Within hybrid DFT (HSE06), c-trizirconium tetranitride (biaxial ε∥ = +0.5%, (110) plane) is found to have a calculated smallest direct gap of 1.537 eV, an energy relative to the unstrained cell of 0.706 meV/atom and a mean in-plane stress, positive in tension of 1.998 GPa. Measurements on unstrained Zr3N4 (cubic Th3P4 type, I-43d) find a band gap of 1.6 eV (direct; spectroscopy combined with theory, soft X-ray spectroscopy). Within DFT (PBEsol), GeSb₂Se₂Te₂ [R3̄m, #166] (remark: without LO-TO splitting) is found to have a highest zone-center phonon of 175 cm⁻¹. CrFe₄Ni [F4̄3m, #216] was studied in DFT (PBEsol) (remark: doubtful), where its lowest optical phonon at the zone centre (negative if imaginary) equals 95.51 cm⁻¹. Within DFT (r2SCAN), Cd₂Ge₂BiAs₃ [C2, #5] is found to have a mean distance from the Ge site to its 4 nearest neighbours of 2.528 Å. BaCaSnBi [Pmmm, #47] was studied in rev-vdW-DF2 (remark: without LO-TO splitting), where its highest zone-center phonon equals 137 cm⁻¹. monoclinic arsenic(III) telluride (biaxial ε∥ = -2%, (001) plane) was studied in rVV10 (remark: without LO-TO splitting), where its highest zone-center phonon equals 183 cm⁻¹. Experimentally, unstrained As2Te3 (alpha, monoclinic, C2/m) has a highest zone-centre phonon of 200 cm⁻¹ (powder, 300 K, Raman spectroscopy). Within hybrid DFT (HSE06), NaCl-type barium monoxide (biaxial ε∥ = +2.4%, (001) plane) is found to have a calculated band gap of 3.1 eV. Measurements on unstrained BaO (rocksalt, Fm-3m) find a band gap of 4.0 eV. ScZrNi4Ga2 [P-6m2] (on the lattice of LaZrNi4Ga2) was studied in DFT (r2SCAN), where its mean distance to the nearest neighbour equals 2.557 Å and its mean distance from the Sc site to its 8 nearest neighbours equals 2.892 Å.